First-principles data

According to WC, MgGaAlS2Te2 (space group P1) has a computed band gap of 1.8 eV.
At the PBEsol level, orthorhombic Ca$_{2}$SnTe$_{3}$ (space group Immm, #71) shows an elastic Debye temperature of 228.1 K.
At the TM level, MoTi (space group Pm-3m) shows a volume of 16 Å³/atom.
According to HSE06, WTa5C6 (space group C222) has a computed band gap of 0.0 eV.
At the HSEsol level, triclinic PdPt$_{7}$In$_{4}$ (space group P$\bar{1}$, #2) shows a volume of 16 Å³/atom.
At the optPBE-vdW level, tetragonal CaRhSi (space group P4/nmm, #129) shows an energy of formation of -0.8 eV/atom.
According to PBEsol, tetragonal Ga$_{2}$SiTe (space group I$\bar{4}$2d, #122) (+2% uniaxial strain along [001]) has a computed smallest direct gap of 0.837 eV.
At the HSE06 level, cubic indium(III) phosphide (space group F$\bar{4}$3m, #216) shows a computed band gap of 1.4 eV. In the lab, InP (F-43m) shows a band gap of 1.42 eV (Varshni fit to 0 K).